Crystal & Symmetry & System & measured & Theory & Remark & Highest zone-center phonon frequency [cm-1] \\
\hline
sodium aluminate & I-42d & in the unit cell of NaGaO2 & - & HSE06 & without LO-TO splitting & 791 \\
ordered K0.25Rb0.75SrBi & I4mm & (001) in-plane biaxial strain of +2.4% & - & r2SCAN & without LO-TO splitting & 141 \\
Ba3GeO5 & P-43m & - & - & SevenNet-l3i5 (machine-learned potential) & without LO-TO splitting & 683 \\
ordered PbS0.8Te0.2 & P3m1 & - & - & r2SCAN & without LO-TO splitting & 248 \\
Sc4Sb3Se & Pm-3m & - & - & PBEsol & without LO-TO splitting & 245 \\
CuAuSn & I4/mmm & [110] axis strained uniaxially by +3% & - & r2SCAN & without LO-TO splitting & 174 \\
Ti6Nb2VZn3 & Cmmm & +2.4% biaxial strain in the (001) plane, other dimensions held & - & PET-OMat-S (machine-learned potential) & without LO-TO splitting & 225 \\
Cu3Au-type VIr3 & - & [001] axis strained uniaxially by +1.5% & - & PBEsol & without LO-TO splitting & 186 \\
Hf2InN & P63/mmc & (11-20) in-plane biaxial strain of +1% & - & PET-MAD-S 1.6 (machine-learned potential) & without LO-TO splitting & 526 \\
MgCuF4 & P21/c & - & - & r2SCAN & without LO-TO splitting & 554 \\
NaLa2TlTe4 & P2/m & - & - & B3LYP & without LO-TO splitting & 141 \\
Ba2PbSnSe3S & Pm & in the unit cell of Ba2CaSnSe3S & - & PBEsol & without LO-TO splitting & 194 \\
Sc3RhZn2 & P4/mmm & in the unit cell of Y3RhZn2 & - & PET-OMat-S (machine-learned potential) & without LO-TO splitting & 189 \\
Pd4AuIn & C2/m & 9 GPa & - & PET-MAD-S 1.6 (machine-learned potential) & without LO-TO splitting & 218 \\
Ta3P5 & Cmcm & - & - & PET-OMat-S (machine-learned potential) & without LO-TO splitting & 446 \\
RbAlSiO4 & I-4 & - & - & PBEsol & without LO-TO splitting & 1032 \\
NaMoTl2F6 & Fm-3m & - & - & PBEsol & without LO-TO splitting & 527 \\
KNbO3 & Amm2 & -1.6% biaxial strain in the (010) plane & unstrained KNbO3 (orthorhombic perovskite, Amm2): highest zone-centre phonon = 602 cm⁻¹ (ceramic, 300 K, Raman scattering) & PBEsol & without LO-TO splitting & 578 \\
CsRbCaFI3 & Imm2 & - & - & PET-MAD-S 1.6 (machine-learned potential) & without LO-TO splitting & 340 \\
Hf3Si2 & P4/mbm & biaxially strained by +1% in the (001) plane, cell otherwise fixed & - & PET-OMat-S (machine-learned potential) & without LO-TO splitting & 386 \\
CaScAu2Ga2 & P-3m1 & 8 GPa & - & r2SCAN & without LO-TO splitting & 259 \\
ordered Ga2BiAs0.5Sb0.5 & P3m1 & - & - & r2SCAN & without LO-TO splitting & 240 \\
Ti3MoIr2 & Cmmm & -1% biaxial strain in the (001) plane & - & r2SCAN & without LO-TO splitting & 302 \\
SnPt3Ge2 & P6/mmm & - & - & LDA & without LO-TO splitting & 246 \\